DFT results

Task: estimate the LDA result for ordered Mg₀.₇₅Cd₀.₁₂₅Zn₀.₁₂₅Se (Cmmm, orthorhombic) (-0.5% biaxial strain in the (100) plane).
Answer: a-axis length 7.666 Å, unit-cell edge length b 21.56 Å, c-axis lattice parameter 3.790 Å, density 5.065 g cm⁻³, mean distance to the closest neighbouring atom 2.674 Å and shortest Zn–neighbor distance in the first coordination shell 2.605 Å

Q: What does PBE+D3(BJ) give for cristobalite-type BPO₄ (+1% uniaxial strain along [100], other dimensions held)?
A: The effective mass of electrons is 1.39 m₀.

Task: estimate the PET-OMat-S (machine-learned potential) result for TiNbRu4Al2 (R-3m) (+1% biaxial strain in the (0001) plane).
Answer: E(ε) − E(0) 3.160 meV atom⁻¹ and average in-plane normal stress (+ tensile, − compressive) 3.466 GPa

Experimentally, Si3N4 (P31c) has an optical gap of 5.6 eV (powder, diffuse reflectance edge).
Task: estimate the LDA result for α-Si3N4 (P31c).
Answer: calculated smallest direct gap 4.588 eV

Task: estimate the PBEsol result for MoSnS₂Te₂ (Imm2, orthorhombic).
Answer: volume 27.3 Å³/atom

Q: What does PBE give for InBi2FeO6 (R3)?
A: The net magnetic moment μ is 0.50 μB per atom.

Q: What does r²SCAN give for tetragonal Sr₂MgWO₆ (-1% biaxial strain in the (001) plane)?
A: The effective mass of electrons is 1.24 m₀.

Q: What does GW (G0W0@PBE) give for SiGe (P3m1) (at 3 GPa)?
A: The calculated smallest direct gap is 1.139 eV.

Task: estimate the PBEsol result for TaMnB₂ (Amm2, orthorhombic) (+0.75% biaxial strain in the (010) plane).
Answer: volume 9.8 Å³/atom

Q: What does PET-OMat-S+D3(BJ) (machine-learned potential) give for HgZnTe2 (P-4m2)?
A: The volume is 31.5 Å³/atom.

Task: estimate the PET-OMAD-S (machine-learned potential) result for ordered ZnTe₀.₂₅S₀.₂₅Se₀.₅ (P3m1, trigonal) (+2% biaxial strain in the (0001) plane, other dimensions held).
Answer: E(ε) − E(0) 7.654 meV atom⁻¹ and average in-plane normal stress (+ tensile, − compressive) 2.561 GPa

Task: estimate the SevenNet-l3i5+D3(BJ) (machine-learned potential) result for MgCd₃Zn₂Te₆ (P3m1, trigonal) (+2% biaxial strain in the (0001) plane, other dimensions held).
Answer: E(ε) − E(0) 7.056 meV atom⁻¹ and average in-plane normal stress (+ tensile, − compressive) 1.671 GPa

Q: What does B3LYP give for HgCl (I4/mmm, tetragonal)?
A: The calculated smallest direct gap is 4.260 eV.

Measurements on unstrained InP (F-43m) find a volume of 25.27 Å³/atom (diffraction).
Task: estimate the PET-OMat-S (machine-learned potential) result for cubic InP (F-43m, cubic) (-1.5% uniaxial strain along [110]).
Answer: volume 26.3 Å³/atom

Task: estimate the MACE-MPA-0 (machine-learned potential) result for Hf₂PtGa (Pmmm, orthorhombic).
Answer: Debye temperature from elastic constants 231.4 K

Task: estimate the PET-MAD-S 1.6 (machine-learned potential) result for CsRbPb₂Sn₂O₇ (P3, trigonal).
Answer: volume 22.1 Å³/atom

Task: estimate the MACE-MPA-0+D3(BJ) (machine-learned potential) result for ordered In₀.₅Al₀.₅P₀.₅Sb₀.₅ (R3m, rhombohedral).
Answer: minimum optical phonon frequency ω_min at the Γ point (imaginary modes negative) 49.19 cm^-1

Task: estimate the PET-OMat-S (machine-learned potential) result for ordered Rb₀.₅K₀.₅MgF₃ (P4/mmm, tetragonal) (-1.6% biaxial strain in the (001) plane).
Answer: E(ε) − E(0) 2.950 meV atom⁻¹ and average in-plane normal stress (+ tensile, − compressive) -2.236 GPa

Task: estimate the r²SCAN result for ordered Ta₀.₅Nb₀.₅Co₃ (P4/mmm, tetragonal) (at 4 GPa).
Answer: mean density of states in a window of roughly ±0.2 eV centred on E_F 0.856 states/eV per atom

Q: What does MACE-MPA-0 (machine-learned potential) give for RuCo2NiSi8 (P4/mmm) (remark: without LO-TO splitting)?
A: The top zone-centre optical mode is 366 cm^-1.

Task: estimate the PBE result for MnRh6Co (P-6m2) (-3.6% uniaxial strain along [1-100]).
Answer: mean density of states in a window of roughly ±0.2 eV centred on E_F 1.408 states/eV per atom, spin polarisation near the Fermi level -21.11 %, largest local spin magnetic moment μ_spin 2.972 μ_B, E(ε) − E(0) 18.19 meV atom⁻¹ and uniaxial stress σ (positive in tension) -12.01 GPa

Q: What does SCAN give for ordered HgS₀.₅Te₀.₅ (P4/mmm, tetragonal)?
A: The mean density of states in a window of roughly ±0.2 eV centred on E_F is 0.435 states/eV per atom and the average Fermi velocity is 7.330 10⁵ m/s.

Q: What does PW91 give for BaZn₂P₂ (I4/mmm, tetragonal)?
A: The E_form is -0.76 eV/atom.

Task: estimate the HSE06@PBE result for CsLaNb2O7 (P4/mmm).
Answer: calculated electronic band gap 3.53 eV